Simulation summary

| crystal | symmetry | system | experimental value | theory | remark | result |
|---|---|---|---|---|---|---|
| cadmium sulfide CdS | P3m1 | - | CdS (hexagonal, P63mc): band gap 2.42 eV | GW (G0W0@r2SCAN) | - | calculated smallest direct gap 2.153 eV |
| Rh₈Co intermetallic | I4/mmm | under 4 GPa | - | GGA-PBEsol | - | lattice constant a 7.931 Å; lattice constant c 3.736 Å; density 12.47 g/cm³; mean distance to the nearest neighbour 2.620 Å; shortest distance from Co to its first shell of neighbours 2.626 Å; longest distance from Co to its first shell of neighbours 2.628 Å |
| wurtzite-stannite Cu₂CdGeS₄ | Pmn2₁ | +1.6% strain applied along the [001] axis | - | GLLB-SC | - | hole mass (harmonic mean over directions) 0.495 m_e |
| Ga7NP6 | R3m | - | - | MACE-MPA-0 (machine-learned potential) | - | shear modulus (Hill average) 37.81 GPa; Young's modulus (Hill average) 97.93 GPa; elastic constant C11 129.9 GPa; elastic constant C12 58.29 GPa; elastic constant C13 46.40 GPa; elastic constant C33 155.1 GPa |
| ordered Bi₂S₁.₅Te₁.₅ | Cm | +3% biaxial (0001) strain at constant perpendicular cell length | - | rev-vdW-DF2 | doubtful: it relaxed to a cell whose proportions differ from the given one's by over 8% | electron effective mass 0.28 m_e |
| Na3InCl6 | R3 | - | - | PET-OMat-S (machine-learned potential) | - | volume 26.1 Å³/atom |
| scandium indium aluminum nitride Sc₂In₂Al₃N₇ | Cm | -2.4% strain applied along the [010] axis | - | CHGNet 0.3.0+D3(BJ) (machine-learned potential) | - | energy relative to the unstrained cell 2.893 meV/atom; uniaxial stress, positive in tension -4.593 GPa |
| strontium zinc fluoride SrZn₂F₆ | C2/m | - | - | BEEF-vdW | doubtful: it includes the strain energy of another functional's geometry | formation energy -2.95 eV/atom |
| ordered PbMg₀.₅Cd₀.₅SnSe₃ | C2 | -1.5% biaxial (010) strain at constant perpendicular cell length | - | PET-OMat-S (machine-learned potential) | - | energy relative to the unstrained cell 4.254 meV/atom; mean in-plane stress, positive in tension -1.754 GPa |
| MoIr3 | Cmcm | - | MoIr3 (P63/mmc): volume 14.29 Å³/atom (diffraction) | SevenNet-l3i5 (machine-learned potential) | - | volume 14.7 Å³/atom |
| C₁₆H₄₈Ge₄In₂P₂ | P1̄ | - | - | rVV10 | - | electron effective mass 0.49 m_e |
| L21 PrAg₂In | - | - | - | PBEsol+SOC | not the ground state | magnetic moment 0.53 μB/atom |